r²SCAN run on GaTi₄N₂ (space group Cmcm) finished: incompressibility = 195 GPa
HSEsol run on K8Ag8YBi7Cl40 (space group P-1) finished: V/N = 30.7 A^3/atom
r2SCAN+rVV10 run on chalcopyrite lithium indium selenide finished: degree of elongation of the equilibrium particle shape = 1.14, equilibrium morphology flatness = 1, fractional area of the dominant set of symmetry-equivalent faces on the Wulff polyhedron = 43 %, weighted surface energy γ̄ (Wulff shape) = 0.58 J m-2, formation energy ΔEf for a 5 nm crystallite = -0.906 eV atom⁻¹, sphericity Ψ of the equilibrium particle shape = 0.928
r²SCAN run on Ba4Sn2O (space group P21/m) finished: magnetic moment per atom = 0.00 Bohr magnetons per atom
RPBE run on Ti₂Ge(001) slab (space group I4/mcm), slab: large finished: hydrogen adsorption energy calculated with the RPBE functional = -0.90 eV, nitrogen adsorption energy calculated with the RPBE functional = -1.87 eV, ΔE_H* − ΔE_N* (RPBE) = 0.98 eV
HSE run on PbFCl-type neodymium oxychloride (remark: 4f levels left out) finished: theoretical band gap = 5.99 eV [experiment: NdOCl (P4/nmm): band gap 4.57 eV (nanostructure)]
GGA-PBEsol run on Er₂Ba₃O₅Cl₂ (space group I4/mmm) finished: energy to promote an f electron to empty band states (Hubbard-I limit) = 6.0 eV
r²SCAN run on ordered Ge₀.₁₂₅Si₀.₈₇₅ (space group P4̄3m) finished: ΔEf = 0.00 eV atom⁻¹